First-principles data

GGA-PBE gives vanadium at the tungsten position in WNb₃Hf₂N₆ (space group P3m1, trigonal) (sublattice concentration 1/4) a substitution energy of -2.19 eV. GGA-PBEsol gives a (001)-oriented surface of rutile (TiO₂) (4.4 Å thick film) an electron affinity of 3.99 eV. Measurements on TiO2 (rutile, P42/mnm) find an electron affinity of 3.9 eV (approximate). GGA-PBE gives Ga₂Al₂Eu (space group I4/mmm, tetragonal) a density of 5.652 g/cm³, a mean distance to the nearest neighbour of 2.707 Å, a lattice constant a of 4.287 Å, a lattice constant c of 11.05 Å, a mean distance from Ga to its 4 nearest neighbours of 2.592 Å and a mean distance from Al to its 4 nearest neighbours of 2.621 Å. In experiments on it, a = 4.334, c = 10.957 Å (single crystal, 85 K, synchrotron single-crystal X-ray diffraction). WC predicts that Fe (space group Im3̄m, cubic) has a density of states within about 0.2 eV of the Fermi level of 0.925 states/eV per atom, a mean Fermi velocity of 4.411 10⁵ m/s, a spin polarisation near the Fermi level of 38.05 % and a largest spin moment on one atom of 2.025 μB. In the lab, Fe (Im-3m) shows an ordered moment of 2.18 μB (for Fe, net of 3d and 4s parts, neutron diffraction).